Computed values

compound  space group  system  method  V/N [Å^3/atom]  expt.
rhombohedral In5N3As2  R3m, No. 160  -  r²SCAN  20  -
TiS  P63/mmc  -0.8% biaxial strain in the (10-10) plane  r²SCAN  15  unstrained TiS (P63/mmc): volume = 15.18 Å³/atom (diffraction)
Pd6TeSe3  R3  -  PET-OMat-S (machine-learned potential)  20  -
orthorhombic LaAg3Au  Imm2, No. 44  -  HSE06  22  -
tetragonal Sc3VRu4  P4/mmm, No. 123  -  optB86b-vdW  15  -
trigonal TaNbCSe2  P3m1, No. 156  -  r²SCAN+rVV10  17  -
orthorhombic ZrTiHf2O8  C222, No. 21  -  PET-MAD-S 1.6 (machine-learned potential)  13  -
orthorhombic ordered Sr0.5Ca0.5I2  Cmmm, No. 65  -  LDA  42  -